{"formula": "LaTh₃N₄", "sg": "#65", "xc": "DFT (r2SCAN)", "density [g/cm³]": 10.53, "energy above competing phases [meV/atom]": 8, "cohesive energy [eV/atom]": 6.82, "states at Fermi level [per eV per atom]": 0.38}
{"formula": "beta-LaSc3(BO3)4", "sg": "R32", "xc": "Boltzmann equation in the hybrid HSE06", "share of the lattice thermal conductivity that is tunnelling between modes at 300 K by the Boltzmann equation in HSE06 [%]": 17.59, "ratio of the best direction's lattice thermal conductivity to the worst's at 300 K by the Boltzmann equation in HSE06": 1.05, "lattice thermal conductivity in its worst direction at 300 K by the Boltzmann equation in HSE06 [W/(m K)]": 3.23, "mean width of the phonons, as a share of their frequency, at 300 K by the Boltzmann equation in HSE06 [%]": 2.24, "mean lattice thermal conductivity in HSE06 at 300 K [W/(m K)]": 3.4, "experiment": "LaSc3(BO3)4 (phase not stated): thermal conductivity = 3.52 W/(m K) (undoped host)"}
{"formula": "NiAs-type MgSe", "xc": "DD-r2SCANH with spin-orbit coupling", "excess of the least direct gap over the band gap by DD-r2SCANH [eV]": 0.17}
{"formula": "La2SbO", "sg": "P4/nmm", "case": "(110) surface", "xc": "DFT (r2SCAN)", "surface energy [J/m2]": 0.76}
{"formula": "Rb₂AgNbSe₄", "sg": "#70", "xc": "DFT (r2SCAN)", "volume [Å³/atom]": 33.0, "experiment": "volume = 32.20 Å³/atom (diffraction)"}
{"formula": "ScNb₂O₆", "sg": "#14", "case": "temperature: 300, grain: 50", "xc": "Boltzmann equation in r2SCAN", "mean lattice thermal conductivity at 300 K by the Boltzmann equation in r2SCAN [W/(m K)]": 3.49, "lattice thermal conductivity in its worst direction at 300 K by the Boltzmann equation in r2SCAN [W/(m K)]": 3.05, "ratio of the best direction's lattice thermal conductivity to the worst's at 300 K by the Boltzmann equation in r2SCAN": 1.35, "mean width of the phonons, as a share of their frequency, at 300 K by the Boltzmann equation in r2SCAN [%]": 3.01, "share of the lattice thermal conductivity that is tunnelling between modes at 300 K by the Boltzmann equation in r2SCAN [%]": 26.78, "mean lattice thermal conductivity in r2SCAN at 300 K in grains of 50 nm [W/(m K)]": 2.6}
{"formula": "Ba2Mn2P2O", "sg": "P63/mmc", "xc": "r2SCAN+rVV10", "largest atomic moment [μB]": 3.75, "magnetisation [T]": 0.00, "lead of parallel spins over the best other order [meV per magnetic atom]": -116}
{"formula": "Al₂Si₂O₇", "sg": "#15", "xc": "r2SCAN+U", "net moment [μB/atom]": 0.00}
{"formula": "alpha-BeSO₄", "xc": "r2SCAN+rVV10", "density [g/cm³]": 2.59, "energy above competing phases [meV/atom]": -174, "cohesive energy [eV/atom]": 5.05, "experiment": "density = 2.443 g/cm³ (tetragonal)"}
{"formula": "La₂Te", "sg": "#166", "xc": "DFT (r2SCAN)", "net moment [μB/atom]": 0.00}
{"formula": "BaCdGa₄O₈", "sg": "#162", "case": "(0001) face", "xc": "DFT (r2SCAN)", "remark": "may be polar", "surface energy [J/m2]": 1.68}
{"formula": "Y₂In₂Se₅", "sg": "#164", "xc": "r2SCAN+rVV10", "bulk modulus [GPa]": 37}
{"formula": "NbTeSe", "sg": "#160", "xc": "vdW-DF3-opt2", "energy of formation [eV/atom]": -0.65}
{"formula": "CuAl₃Sb₂Te₂", "sg": "#115", "xc": "PBEsol, with the gap widened to HSE06's", "electronic permittivity with the gap widened to HSE06's": 9.1, "static permittivity with the gap widened to HSE06's": 10.6}
{"formula": "anti-Th3P4-type Nd₄Sb₃", "case": "(211) face", "xc": "r2SCAN+rVV10", "surface energy [J/m2]": 1.12}
{"formula": "SnS₂", "sg": "#205", "xc": "r2SCAN+rVV10", "density [g/cm³]": 4.85, "energy above competing phases [meV/atom]": 233, "cohesive energy [eV/atom]": 3.49, "states at Fermi level [per eV per atom]": 0.04, "experiment": "SnS2 (P-3m1): cohesive energy = 3.49 eV per atom (heats of formation); SnS2 (berndtite, P-3m1): density = 4.5 g/cm³ (synthetic)"}
{"formula": "Mg₂CdO₃", "sg": "#164", "xc": "DFT (r2SCAN)", "computed least direct gap [eV]": 2.87}
{"formula": "Zr₂Al₄C₅", "sg": "#166", "xc": "DFT (r2SCAN)", "root-mean-square Fermi velocity [10⁵ m/s]": 3.71, "plasma frequency along a [eV]": 2.74, "plasma frequency along b [eV]": 2.74, "plasma frequency along c [eV]": 1.07}
{"formula": "Y₂InSn₃", "sg": "#65", "xc": "optB86b-vdW", "volume [Å³/atom]": 25.5}
{"formula": "HfRu", "sg": "#227", "xc": "DFT (r2SCAN)", "energy of formation [eV/atom]": -0.12, "experiment": "HfRu (Pm-3m): formation enthalpy = -184 kJ/mol (by calorimetry)"}
{"formula": "BiInO₄", "sg": "#13", "xc": "DFT (r2SCAN)", "volume [Å³/atom]": 13.1}
{"formula": "Ag₂BeSiTe₄", "sg": "#121", "case": "temperature: 900, bands: hse06, carriers: holes, doping: 19", "xc": "perturbation theory (r2SCAN)", "electronic permittivity, as AMSET was given it": 9.5}
{"formula": "Ho₂Co₃Ga₅", "sg": "#72", "xc": "DFT (r2SCAN)", "remark": "4f moments left out; the magnetic order is undecided", "net moment [μB/atom]": 0.00}
{"formula": "La₄Ti₂SnO₁₂", "sg": "#148", "xc": "DFT (r2SCAN)", "remark": "without LO-TO splitting", "top optical phonon [cm-1]": 735}
{"formula": "V₃Zn", "sg": "#65", "case": "(001) face", "xc": "DFT (r2SCAN)", "surface energy [J/m2]": 2.00}
{"formula": "Li2Mg3Si2", "sg": "R3m", "case": "element: Li", "xc": "r2SCAN, harmonic", "root-mean-square displacement of Li along one axis at 298 K by r2SCAN [Å]": 0.150}
{"formula": "MgNiAs2O7", "sg": "P21/c", "xc": "r2SCAN+U", "volume [Å³/atom]": 12.1}
{"formula": "BaSn₂Bi", "sg": "#8", "xc": "r2SCAN+rVV10", "width of the hyperbolic range of photon energy [eV]": 0.00, "chroma C*": 2, "lightness L*": 83, "redness a*": 0.00, "yellowness b*": 2, "least plasma energy over polarisations [eV]": 2.43}
{"formula": "Al₃O₃(PO₄)", "sg": "#160", "xc": "hybrid DFT (HSE06)", "lattice thermal conductivity along a at 300 K by the Boltzmann equation in HSE06 [W/(m K)]": 14.08, "lattice thermal conductivity along b at 300 K by the Boltzmann equation in HSE06 [W/(m K)]": 14.08, "lattice thermal conductivity along c at 300 K by the Boltzmann equation in HSE06 [W/(m K)]": 13.96, "free path beyond which half of the heat is carried at 300 K by the Boltzmann equation in HSE06 [nm]": 50.3, "mean lattice thermal conductivity with one isotope of each element at 300 K by the Boltzmann equation in HSE06 [W/(m K)]": 14.05, "share of the heat-carrying phonons' scattering that is by four-phonon collisions at 300 K by the Boltzmann equation in HSE06 [%]": 13.4}
{"formula": "NdCuTe2", "sg": "P21/c", "case": "(11-1) surface", "xc": "DFT (r2SCAN)", "surface energy [J/m2]": 0.32}
{"formula": "Ba₃Pd₆In₅", "sg": "#71", "xc": "PBEsol with the coupling to phonons", "Sommerfeld coefficient γ [mJ/(mol K²)]": 26.55}
{"formula": "Hg₅TeS₄", "sg": "#156", "xc": "r2SCAN+rVV10", "transmittance of daylight through a film 10 nm thick [%]": 56, "plasmonic quality −ε1/ε2 at 633 nm": 0.00, "reflectance at 633 nm [%]": 27, "contrast of the reflectance between polarisations at 633 nm [points]": 1}